DFT-PBEsol predicts that Co₃K₂CsSe₆ in C2/m, monoclinic has an atomic volume of 21.3 Å³/atom.
DFT-PBEsol predicts that Ga₂In₃P₄As in Imm2, orthorhombic (-1% biaxial strain in the (001) plane) has an atomic volume of 23.5 Å³/atom.
MACE-MPA-0 (machine-learned potential) gives Al₂ZnW in I4/mmm, tetragonal an atomic volume of 14.3 Å³/atom.
DFT (LDA) predicts that BeO in P4₂/mnm, tetragonal has an atomic volume of 7.0 Å³/atom. Measurements on it find a volume of 6.97 Å³/atom (diffraction).
DFT-PBEsol predicts that SnNiIn in P4/nmm, tetragonal has an atomic volume of 19.1 Å³/atom.
DFT-r2SCAN predicts that RuOs₃Se₈ in R3̄, rhombohedral has an atomic volume of 17.8 Å³/atom.
DFT-r2SCAN gives ScInAl2N4 in P-4m2 (+2.4% biaxial strain in the (100) plane) an atomic volume of 13.0 Å³/atom.
PET-OMat-S+D3(BJ) (machine-learned potential) predicts that Bi₂Rh₂SeS in P2₁, monoclinic has an atomic volume of 20.1 Å³/atom.
DFT-r2SCAN gives CuNiLaSi in P6₃mc, hexagonal an atomic volume of 18.1 Å³/atom.
r²SCAN+D3(BJ) gives CdNbI₄ in C2/m, monoclinic an atomic volume of 33.8 Å³/atom.
DFT-r2SCAN predicts that Na2AsPS4 in P1 (+1% uniaxial strain along [001]) has an atomic volume of 23.5 Å³/atom.
DFT-r2SCAN predicts that defect chalcopyrite Ga₂MnS₄ (+3% biaxial strain in the (001) plane) has an atomic volume of 22.4 Å³/atom. When unstrained Ga2MnS4 (C2/c) is measured, the volume is 20.77 Å³/atom (diffraction).
DFT-PBEsol gives MgSe in Cm, monoclinic an atomic volume of 26.2 Å³/atom.
DFT (LDA) predicts that YVB4 in P6/mmm has an atomic volume of 9.2 Å³/atom.
DFT (LDA) gives NbSc₂Si₂ in P4/mbm, tetragonal an atomic volume of 17.0 Å³/atom.
MACE-MPA-0 (machine-learned potential) gives Hf₂LaBaO₅ in P4/mmm, tetragonal an atomic volume of 15.3 Å³/atom.
DFT-HSE06 predicts that Cs2AcLaSe3S in Pm has an atomic volume of 36.7 Å³/atom.
DFT-HSE06 predicts that SnSiGe₅C in Pm, monoclinic has an atomic volume of 20.6 Å³/atom.
r²SCAN+D3(BJ) gives spinel Mg₂SiO₄ an atomic volume of 9.3 Å³/atom. When Mg2SiO4 (Fd-3m) is measured, the volume is 9.36 Å³/atom (diffraction).
DFT-r2SCAN predicts that YZr3 in Pmm2 has an atomic volume of 25.3 Å³/atom.
DFT-PBEsol gives In₅Ga₂P₃Bi₄ in R3m, rhombohedral an atomic volume of 30.5 Å³/atom.
vdW-DF3-opt1 gives Cs3Au2Br in Immm an atomic volume of 44.8 Å³/atom.
DFT-HSE06 predicts that Al₂Ga₃AsSb₄ in R3m, rhombohedral (-2.4% uniaxial strain along [0001]) has an atomic volume of 27.5 Å³/atom.
r²SCAN-L gives L12 Ni₃Si (+1% uniaxial strain along [110]) an atomic volume of 10.6 Å³/atom.
DFT-r2SCAN predicts that Sc₄Te₇Se in Cm, monoclinic has an atomic volume of 26.6 Å³/atom.
r²SCAN+rVV10 predicts that chalcopyrite InCuSe₂ (+0.8% biaxial strain in the (110) plane) has an atomic volume of 24.4 Å³/atom. When unstrained InCuSe2 (I-42d) is measured, the volume is 24.29 Å³/atom (diffraction).
DFT-PBEsol gives AlIn₂Sc₂N₅ in R3m, rhombohedral an atomic volume of 11.2 Å³/atom.
CHGNet 0.3.0 (machine-learned potential) gives M'-TaYO₄ in P2/c, monoclinic an atomic volume of 12.7 Å³/atom. In the lab, it shows a volume of 12.21 Å³/atom (diffraction).
MACE-MPA-0 (machine-learned potential) predicts that InAgSe₂ in R3̄m, rhombohedral (-1.5% biaxial strain in the (11-20) plane) has an atomic volume of 22.7 Å³/atom. Experimentally, unstrained InAgSe2 (I-42d) has a volume of 27.00 Å³/atom (diffraction).
DFT-HSE06 gives ZnSrO₂ in Pnma, orthorhombic an atomic volume of 13.8 Å³/atom. Experimentally, it has a volume of 13.90 Å³/atom (diffraction).
HSE06+D3 gives O in P4₂/mnm, tetragonal (at 3 GPa) (remark: doubtful: two programs disagree under rVV10) an atomic volume of 14.2 Å³/atom.
HSE06+D3(BJ) gives GaInS₂Se in Cmc2₁, orthorhombic (-2.25% uniaxial strain along [010]) an atomic volume of 22.1 Å³/atom.